First-principles data

CrSCl (Pmmn) by r2SCAN+rVV10 -> cell volume per atom 19.9 Å³ per atom
Co2NiSi2 (R3m) by PET-OMat-S (machine-learned potential) -> cell volume per atom 10.9 Å³ per atom
PdSe2 (Pa-3), at 2 gigapascals by SG4 -> cell volume per atom 18.8 Å³ per atom [experiment: PdSe2 (Pbca) at ambient pressure: volume = 21.20 Å³/atom (diffraction)]
Cu2CdGeSe2Te2 (C2), biaxially strained by -0.8% in the (010) plane by GAM -> cell volume per atom 28.3 Å³ per atom
BaCaSnBiO6 (F-43m), at 6 gigapascals by DFT (PBEsol) -> cell volume per atom 14.3 Å³ per atom
Sb2STe2 (Imm2), fixed In2STe2 cell by r2SCAN meta-GGA -> average nearest-neighbor distance ⟨d_NN⟩ 2.703 angstrom, mean first-shell distance at the Sb site 2.509 angstrom
In2B3N5 (I-4m2), at 8 gigapascals by DFT (PBEsol) -> cell volume per atom 8.7 Å³ per atom
Ga5NSb4 (Imm2) by PET-OMat-S (machine-learned potential) -> ΔE_f -0.03 eV/atom
Fe5Co2Pt2Ni (P4mm), biaxially strained by +1.2% in the (100) plane by DFT (PBEsol) -> cell volume per atom 12.1 Å³ per atom
ZrIrCuIn (F-43m) by PET-OMat-S (machine-learned potential) -> lowest zone-centre optic mode frequency (negative when imaginary) 81.67 cm-1
SrCaCuN (Cmcm) by SevenNet-l3i5 (machine-learned potential) (remark: without LO-TO splitting) -> highest-frequency Γ mode without LO–TO splitting 365 cm-1
W2V2STe7 (P3m1), biaxially strained by +2% in the (0001) plane by TM -> total magnetic moment per atom 0.16 Bohr magnetons per atom